CaAg₂Br₄ (space group C2/m) was studied in DD-r²SCANH, where its calculated smallest direct gap equals 4.411 eV.
Within PBEsol, InPdLi₂ (space group F-43m) is found to have a DOS within ~0.2 eV of EF of 0.371 states/eV per atom, a Fermi-surface average of vF of 8.840 10⁵ m/s, a G_VRH of 22.45 GPa, an E_Hill of 60.70 GPa, a second-order elastic constant C11 of 78.72 GPa and a second-order elastic constant C12 of 62.92 GPa.
Within PBEsol, CaGaAlSe3Te (space group P1) is found to have a formation energy per atom of -0.93 eV per atom.
tungstenite (tungsten disulfide) (space group P6₃/mmc) (sheared by +3.6% between the [1-100] and [0001] axes) was studied in MACE-MPA-0+D3(BJ) (machine-learned potential), where its strain energy equals 1.160 meV per atom and its σ_shear equals 0.588 GPa.
Within vdW-DF2, C₁₀H₆Cl₂CuI₄N₂ (space group P-1) is found to have a largest atomic spin magnetic moment of 0.489 μB.
titanium disulfide (space group P4₂/nmc) was studied in HSE06+D3(BJ), where its calculated smallest direct gap equals 2.655 eV.
Ti₂Ca₂As₂OCl₂ (space group I4/mmm) (+0.75% isotropic strain within the (001) plane) was studied in PBEsol, where its out-of-plane strain ε⊥ for the (001) orientation equals -0.532 %.
Within PBEsol, TiRb₂ClBr₅ (space group I4mm) (in the Rb₂ZrClBr₅ lattice) is found to have an E_onset (α = 10 μm⁻¹) of 1.877 eV, a reflectance R at λ = 589 nm of 25.60 %, a n(589 nm) of 2.485, an optical extinction coefficient at a wavelength of 589 nm of 1.102, a n(193 nm) of 1.780 and an optical extinction coefficient at a wavelength of 193 nm of 0.426.
W₄V₂C₃N₃ (space group P3m1) was studied in HSE06, where its formation energy per atom equals -0.40 eV per atom.
Within GAM, FrAg2CuS2 (space group C2/m) is found to have an electron effective mass m* of 0.52 m0.
Within PBEsol, SrKCO₃F (space group P-6m2) (-1% isotropic strain within the (0001) plane) is found to have a lattice parameter a of 5.185 Å, a c-axis lattice parameter of 4.712 Å, a calculated density of 3.113 g/cm³, an avg. NN distance rNN of 1.829 Å, a minimum distance from F to its nearest neighbors of 2.356 Å and a largest F–ligand distance in the first coordination shell of 2.356 Å. Experimentally, unstrained SrKCO3F (P-6m2) has a = 5.26, c = 4.696 Å.
Co₇Rh (space group Fm-3m) (+4.5% isotropic strain within the (001) plane) was studied in SOGGA, where its net magnetization equals 1.58 μ_B/atom.